At the hybrid DFT (HSE06) level, Ga2O3 in C2/m shows a calculated lowest direct band-gap energy E_dir of 3.109 eV. When Ga2O3 (β, C2/m) is measured, the smallest direct gap is 4.9 eV (ARPES).
According to GLLB-SC, orthorhombic PbTe in Cmcm has an electron band mass of 0.21 m0. Experimentally, PbTe (halite, Fm-3m) has an electron mass of 0.21 m_e (density-of-states).
According to vdW-DF-cx, Ga4Te2SeS in Pm (+1% uniaxial strain along [010]) has a calculated band gap of 0.4 eV.
According to MACE-MPA-0 (machine-learned potential), tetragonal TaV2W2Si10 in I4/mmm (remark: without LO-TO splitting) has a maximum zone-center phonon frequency (no LO-TO splitting) of 407 cm^-1.
According to WC, trigonal BiInF6 in P-3 (remark: doubtful: it includes the strain energy of another functional's geometry) has a ΔE relative to the R-3 configuration of 5.226 meV atom⁻¹.
According to PET-OMat-S (machine-learned potential), KYO2 in R-3m has a cell volume per atom of 16 Å3/atom.
At the GAM level, CsMnBr3 in Pm-3m (on the lattice of CsMnCl3) shows an electron band mass of 0.81 m0.
At the hybrid DFT (HSE06) level, hexagonal HfWN2 in P-6 ((10-10) in-plane biaxial strain of -0.8%) shows a calculated band gap of 0.0 eV.
According to DFT (PBEsol), rhombohedral Sc4IrCoPt2 in R-3m has an average DOS within approximately ±0.2 eV of the Fermi level of 0.604 states/eV per atom, a spin polarisation near the Fermi level of -9.13 % and a largest atomic spin magnetic moment of 0.796 μ_B.
According to optPBE-vdW, orthorhombic BaPdRhGe2 in F222 (under 1 GPa) has an average DOS within approximately ±0.4 eV of the Fermi level of 0.572 states/eV per atom.
According to DFT (r2SCAN), cubic Co3PtAl4 in Im-3m (remark: doubtful) has a cell volume per atom of 12 Å3/atom.
At the optPBE-vdW level, NdNiO2 in P4/mmm shows an average DOS within approximately ±0.2 eV of the Fermi level of 1.868 states/eV per atom, a Fermi-surface average of v_F of 0.869 10⁵ m/s, a spin polarisation near the Fermi level of 83.34 % and a largest atomic spin magnetic moment of 3.020 μ_B.
At the r2SCAN0 level, monoclinic YAlN2 in C2/m shows a calculated lowest direct band-gap energy E_dir of 3.727 eV.
According to PET-MAD-S 1.6 (machine-learned potential), rhombohedral Ta4Si3P in R-3m has an incompressibility of 160 GPa.
At the DFT (PBEsol) level, MnFeGe2 in P4/mmm shows a cell volume per atom of 12 Å3/atom.
At the DFT (PBEsol) level, tetragonal LuPt2Al2 in P4/nmm (remark: doubtful) shows an average DOS within approximately ±0.2 eV of the Fermi level of 0.455 states/eV per atom.
According to hybrid DFT (HSE06), trigonal Sc2CF2 in P-3m1 has a calculated lowest direct band-gap energy E_dir of 2.385 eV.
At the optB88-vdW level, fcc Ir in Fm-3m (-3% biaxial strain in the (110) plane) shows a cell volume per atom of 14 Å3/atom. In experiments on unstrained Ir (Fm-3m), the volume is 14.15 Å³/atom (diffraction).
At the DFT-LDA level, tetragonal MnFeSe2 in P-4m2 (uniaxial [001] strain of -1.5%) shows a magnetic moment of 0.8 Bohr magnetons per atom.
According to hybrid DFT (HSE06), rhombohedral KScIn2Br6 in R3 (R3 ordering, 100% unlike pairs) has an a-axis length of 8.009 angstrom, a length of lattice vector c of 20.15 angstrom, a mass density of 3.530 g/cm³ and a mean NN distance of 2.843 angstrom.
According to DFT (PBEsol), CaMg2S3 in C2/m has a cell volume per atom of 19 Å3/atom.
According to DFT (PBEsol), tetragonal Fe5Co3PtNi in P4mm has a cell volume per atom of 11 Å3/atom.
At the PET-MAD-S 1.6 (machine-learned potential) level, orthorhombic Ta2Pt3 in Cmcm shows a lowest optical phonon frequency at Γ (imaginary shown as negative) of 70.46 cm^-1.
According to MACE-MPA-0 (machine-learned potential), trigonal Hf2Nb2CN in P3m1 has an incompressibility of 198 GPa.